Simulation summary

Q: What does HSEsol give for a sheet of MoO3-II in P21/m (1 layer)?
A: The computed smallest direct gap is 4.097 eV.
In experiments on MoO3 (orthorhombic alpha-MoO3, Pnma), the smallest direct gap is 3.2 eV (nanostructure, diffuse reflectance spectroscopy).

Q: What does PBE0@PBE give for GeSiO4(010) surface in Pc, monoclinic (10.2 Å film)?
A: The computed smallest direct gap is 6.303 eV.

Task: estimate the HSE06 result for monoclinic wolframite ScNbO4(001) surface (7.6 Å film).
Answer: computed smallest direct gap 4.274 eV
As measured, bulk ScNbO4 (monoclinic wolframite-type, P2/c) has a band gap of 4.8 eV (powder, UV-vis diffuse reflectance).

Q: What does PBEsol give for the (110) surface of diamond-cubic Ge in Fd-3m (8.0 Å film, hydrogen-capped)?
A: The computed smallest direct gap is 1.163 eV.

Q: What does HSE06 give for rock-salt PbTe(001) surface (9.8 Å film)?
A: The computed smallest direct gap is 1.305 eV.
Measurements on bulk PbTe (rocksalt, Fm-3m) find a smallest direct gap of 0.32 eV (300 K, direct).

Q: What does PBE give for the (10-10) surface of Zn2SSe in P63mc (3.4 Å film)?
A: The computed smallest direct gap is 2.233 eV.

Task: estimate the HSE06@PBE result for Cs2InAlBr4Cl2(100) surface in I4/mmm, tetragonal (7.9 Å film) (remark: doubtful: the cells may differ in a second way, such as a distortion that only some of them made, so their differences needn't come from the stated change).
Answer: computed smallest direct gap 4.219 eV

Task: estimate the PBE0@PBE result for Al2Si2O7(001) surface in C2/c, monoclinic (4.4 Å film).
Answer: computed smallest direct gap 6.274 eV